| Formula | Space group | Functional | Remark | Result | measured |
|---|---|---|---|---|---|
| Y2NaOF5(01-11) | P3m1, trigonal | r2SCAN meta-GGA | perhaps lowered by a distortion | specific surface energy 0.62 J/m² | - |
| PtLa2O4 | I4/mmm, tetragonal | HSE06 hybrid DFT | - | computed E_g 0.76 eV | - |
| MgHg4SeS4 | I-4 | r2SCAN meta-GGA | - | shear modulus μ 15 GPa; tensile modulus 42 GPa | - |
| KLiIn2S4 | I-42m | r²SCAN+rVV10 | - | cell volume per atom 26.6 Å³ per atom | - |
| SnGeO2F4 | P21/c | G₀W₀@r²SCAN | - | computed E_g^G₀W₀ 5.08 eV | - |
| ferric arsenate | C222_1, orthorhombic | r2SCAN meta-GGA | - | maximum atomic magnetic moment μ_max 3.74 Bohr magnetons; magnetisation μ_0M 0.00 T; magnetic energy difference ΔE = E_other − E_FM (lowest-energy other order) -25.3 meV per magnetic atom | FeAsO4 (P21/c): ordered moment 4.01 μB (for Fe, 4.2 K, time-of-flight neutron powder diffraction) |
| In4GaAs5 | P21 | HSE06 hybrid DFT | - | heat of formation -0.36 eV atom⁻¹ | - |
| TcZr3Y11NaO24 | P1, triclinic | r2SCAN meta-GGA | the magnetic order is undecided | maximum atomic magnetic moment μ_max 0.64 Bohr magnetons; magnetisation μ_0M 0.02 T; magnetic energy difference ΔE = E_other − E_FM (lowest-energy other order) 0.0 meV per magnetic atom | - |